{"compound": "CsB3O5", "space_group": "P212121", "measured": "volume 13.35 Å³/atom (diffraction)", "method": "r2SCAN", "V/N [Å^3/atom]": 14}
{"compound": "Ba2SrBiN", "space_group": "Amm2", "method": "r2SCAN+rVV10", "heat of formation [eV atom⁻¹]": -1.0}
{"compound": "Ba(SeCN)2", "space_group": "C2/c", "method": "r2SCAN+rVV10", "mass per unit volume [g/cc]": 3.66, "energy above the lowest-energy combination of other phases [meV atom⁻¹]": 263, "cohesive energy Ec [eV atom⁻¹]": 5.12}
{"compound": "double perovskite Sr2LuNbO6", "method": "r2SCAN, of the electrons alone, at long wavelengths", "n": 2.082, "optical anisotropy Δn": 0.009}
{"compound": "LuPt", "space_group": "Cmcm", "system": "wavelength: 633, thickness: 10", "method": "PBEsol", "b*": 6, "C*": 6, "solar absorptance αs (flat surface) [%]": 43, "visible light transmittance of a film 10 nm thick [%]": 26, "spectral bandwidth of optical hyperbolicity [eV]": 0.00, "variation of reflectance R with polarisation at 633 nm [points]": 14}
{"compound": "NbRh2B2", "space_group": "P31", "method": "r2SCAN", "magnetization M [μB/atom]": 0.0}
{"compound": "ThSeS", "space_group": "Pnma", "system": "gap: HSE06, wavelength: 589, thickness: 500", "method": "r2SCAN", "calculated Kane energy EP of the lowest direct interband transition [eV]": 0.00}
{"compound": "ScZrS2", "space_group": "P63/mmc", "method": "r2SCAN with the coupling to phonons", "r2SCAN Sommerfeld coefficient [mJ/(mol K²)]": 6.45}
{"compound": "LiSbN2", "space_group": "Pmc21", "method": "HSE06", "calculated smallest direct gap [eV]": 2.26}
{"compound": "Nb2In7C", "space_group": "P-3m1", "method": "PBEsol", "mass per unit volume [g/cc]": 7.83, "density of states at the Fermi level [per eV per atom]": 0.45}
{"compound": "Li6B3Sb", "space_group": "C2/m", "method": "r2SCAN", "V/N [Å^3/atom]": 14}
{"compound": "wurtzite BeS", "method": "r2SCAN", "remark": "without LO-TO splitting", "highest Γ-point phonon frequency [cm⁻¹]": 609}
{"compound": "Cs2AlH5", "space_group": "I4mm", "method": "r2SCAN", "mass per unit volume [g/cc]": 3.03, "energy above the lowest-energy combination of other phases [meV atom⁻¹]": 13, "cohesive energy Ec [eV atom⁻¹]": 2.39}
{"compound": "KH", "space_group": "Fm-3m", "method": "an optimally tuned hybrid", "calculated electronic band gap [eV]": 6.5}
{"compound": "YAB (YAl3(BO3)4)", "space_group": "R32", "system": "temperature: 300", "method": "Boltzmann equation in r2SCAN", "mean ratio of phonon line width to phonon frequency at 300 K (DFT-BTE, r2SCAN) [%]": 1.0, "fractional contribution of intermode tunnelling to κph at T = 300 K from the phonon Boltzmann equation in r2SCAN [%]": 6}
{"compound": "Rb2GeO3", "space_group": "Cmc21", "method": "r2SCAN", "mass per unit volume [g/cc]": 4.01, "cohesive energy Ec [eV atom⁻¹]": 4.19}